{"formula": "trigonal Ag3Au3In2", "sg": "No. 156", "case": "neutral Ag-on-In antisite defect (next to 3 Ag and 6 In), 32-atom host supercell", "xc": "optB88-vdW", "density of states within about 0.4 eV of the Fermi level [states/eV per atom]": 0.311}
{"formula": "ilmenite-type GeMgO3", "sg": "No. 148", "case": "Sn incorporated on the Mg sublattice, 1 of 8 replaced", "xc": "rev-vdW-DF2", "calculated widest gap near the Fermi level [eV]": 2.300, "calculated gap between filled and empty levels [eV]": 1.676, "measured": "undoped GeMgO3 (Pbca): optical gap = 5.68 eV (polycrystal, 295 K, diffuse reflectance)"}
{"formula": "tetragonal Ag2V3", "sg": "No. 139", "xc": "BEEF-vdW", "calculated band gap [eV]": 0.0}
{"formula": "Ga4BAs4Sb", "sg": "R3m", "case": "(11-20) surface, 3.9 Å film", "xc": "r²SCAN", "surface energy [J/m2]": 0.4}
{"formula": "trigonal Pb2SrTe3", "sg": "No. 164", "xc": "MACE-MPA-0 (machine-learned potential)", "elastic constant C44 [GPa]": 30.15, "Poisson's ratio (Hill average)": 0.264, "longitudinal speed of sound in a polycrystal [km/s]": 3.110, "transverse speed of sound in a polycrystal [km/s]": 1.761, "elastic Debye temperature [K]": 175.8}
{"formula": "(11-20) trigonal C4SiTiW2 surface", "sg": "No. 156", "case": "6.4 Å thick film", "xc": "PET-MAD-S 1.6 (machine-learned potential)", "remark": "doubtful: the cells may differ in a second way, such as a distortion that only some of them made, so their differences needn't come from the stated change", "surface energy [J/m2]": 1.7}
{"formula": "trigonal BaGaO8P2", "sg": "No. 147", "case": "Sb incorporated on the P sublattice, 1 of 6 replaced", "xc": "HSEsol", "density of states within about 0.4 eV of the Fermi level [states/eV per atom]": 0.447}
{"formula": "(110) orthorhombic CaCuO2 surface", "sg": "No. 65", "case": "18.9 Å thick film", "xc": "HSE", "density of states within about 0.2 eV of the Fermi level [states/eV per atom]": 0.161}